Simulation summary

## In2AlGaP2Sb2 [Cm], -1.6% biaxial strain in the (010) plane
r2SCAN meta-GGA results
cell volume per atom: 26.6 Å^3/atom

## Ca2PdNiZn [Imm2]
vdW-DF-cx results
cell volume per atom: 19.5 Å^3/atom

## Al₂Ga₂N₃P [P3m1, trigonal]
HSE12s results
cell volume per atom: 12.6 Å^3/atom

## BeHg₆Se₅Te₂ [R3m, rhombohedral]
r2SCAN meta-GGA results
cell volume per atom: 29.3 Å^3/atom

## AlHf₂N MAX phase
PET-OMat-S (machine-learned potential) results
cell volume per atom: 15.8 Å^3/atom

## BiMn₂S [R3̄m, rhombohedral]
HSE06 hybrid DFT results
cell volume per atom: 21.5 Å^3/atom

## AsIn₃P₂ [P3̄m1, trigonal]
r2SCAN meta-GGA results
cell volume per atom: 21.5 Å^3/atom

## YScAlN3 [P3m1]
PET-OMat-S (machine-learned potential) results
cell volume per atom: 11.5 Å^3/atom

## ordered MgTe₀.₇₅S₀.₂₅ [Cm, monoclinic]
PET-OMAD-S (machine-learned potential) results
cell volume per atom: 30.2 Å^3/atom

## AgLaZn₂ [F4̄3m, cubic]
HSE06 hybrid DFT results
cell volume per atom: 21.6 Å^3/atom

## MgSiO3 post-perovskite [Cmcm], +1% uniaxial strain along [010]
rigid-ion Morse (force field) results
cell volume per atom: 8.8 Å^3/atom
measured: unstrained MgSiO3 (Pbca): volume = 10.42 Å³/atom (diffraction)

## MgIr2Ga [P4/mmm], -1.5% biaxial strain in the (100) plane
SCAN+rVV10 results
cell volume per atom: 13.3 Å^3/atom

## CaPt₃Si [I4mm, tetragonal]
r2SCAN meta-GGA results
cell volume per atom: 17.8 Å^3/atom

## Sc3AsS2Se4 [Cm], +0.75% uniaxial strain along [010]
MACE-MPA-0+D3(BJ) (machine-learned potential) results
cell volume per atom: 21.7 Å^3/atom

## Al₂GaSb₃ [P3m1, trigonal], P = 6 GPa
SCAN+rVV10 results
cell volume per atom: 26.6 Å^3/atom

## AgGa₂Hf₃ [P4/mmm, tetragonal]
r2SCAN meta-GGA results
cell volume per atom: 18.4 Å^3/atom

## Mo₄S₃Se₃Te₂ [P3m1, trigonal]
rVV10 results
cell volume per atom: 21.3 Å^3/atom

## ruthenium dioxide (RuO₂) [P4₂/mnm, tetragonal], +1% isotropic strain within the (110) plane
DFT-LDA results
cell volume per atom: 10.2 Å^3/atom
measured: unstrained RuO2 (P42/mnm): volume = 10.45 Å³/atom (diffraction)

## AsBr₃Sr₃ [Pm3̄m, cubic]
HISS results
cell volume per atom: 34.8 Å^3/atom

## K2SnWO6 [Fm-3m]
r2SCAN meta-GGA results
cell volume per atom: 12.7 Å^3/atom

## S₅Sb₄ [P2₁, monoclinic], P = 1 GPa
MACE-MPA-0+D3(BJ) (machine-learned potential) results
remark: doubtful: it relaxed to a cell whose proportions differ from the given one's by over 8%
cell volume per atom: 25.2 Å^3/atom

## As₄Ge₂K₃Rb [Cm, monoclinic], uniaxial strain ε = +2% along [100]
r2SCAN meta-GGA results
cell volume per atom: 32.0 Å^3/atom

## MgSSe₃Zn₃ [Cm, monoclinic]
DFT-LDA results
cell volume per atom: 22.3 Å^3/atom

## NaFe2IO6 [R3]
HISS results
cell volume per atom: 12.0 Å^3/atom

## CoFe₂Ni₂Pt [P4mm, tetragonal], -2.4% isotropic strain within the (110) plane
HSE06 hybrid DFT results
remark: doubtful: it relaxed to a cell whose proportions differ from the given one's by over 8%
cell volume per atom: 12.4 Å^3/atom

## As₂KLiMg₂ [P4mm, tetragonal]
PET-OMAD-S (machine-learned potential) results
cell volume per atom: 24.7 Å^3/atom

## Au₂BaInZn [F222, orthorhombic]
r2SCAN meta-GGA results
cell volume per atom: 24.7 Å^3/atom

## Al2BiSbTe4 [P2/m]
DFT-LDA results
cell volume per atom: 26.8 Å^3/atom

## RbCa2TaO5 [Immm]
mBEEF results
cell volume per atom: 14.9 Å^3/atom

## FeC2N2S2 [C2/m], +1.5% uniaxial strain along [100]
r2SCAN+rVV10 results
remark: not the ground state
cell volume per atom: 16.6 Å^3/atom
measured: unstrained FeC2N2S2 (C2/m): volume = 16.92 Å³/atom (10 K, diffraction)

## HgCdSe2 [Cm], at 4 GPa
PET-OMat-S+D3(BJ) (machine-learned potential) results
cell volume per atom: 27.2 Å^3/atom

## CSe [Pnma, orthorhombic]
rVV10 results
cell volume per atom: 25.6 Å^3/atom